- In3PAs2 (Imm2, No. 44), +1.6% biaxial strain in the (001) plane, other dimensions held: PBEsol calculated band gap 0.00 eV; vs measured: unstrained In3PAs2 (alloy, F-43m): band gap = 0.7 eV (0 K, transmission edge and photoluminescence)
- Ni2CuAl3 (P3m1, No. 156): HSE03 calculated band gap 0.00 eV
- ordered Be2ZnSe2.5Te0.5 (P3m1, No. 156), -0.5% biaxial strain in the (0001) plane: TASK calculated band gap 3.19 eV
- cinnabar-type HgO, +1% uniaxial strain along [11-20]: rev-vdW-DF2 calculated band gap 1.09 eV; vs measured: unstrained HgO (Pnma): band gap = 2.2 eV
- ordered In0.25Ga0.75As0.25Sb0.75 (Amm2, No. 38): HSE06 calculated band gap 0.53 eV
- Mg2ZrTaN4 (P2/m): PBEsol calculated band gap 0.00 eV
- C4H15B11Br6Pb (P-1, No. 2): mTASK calculated band gap 5.11 eV
- Ti4CoHg3 (P4/mmm, No. 123), on the lattice of Ti4CoZn3: HSE06 calculated band gap 0.00 eV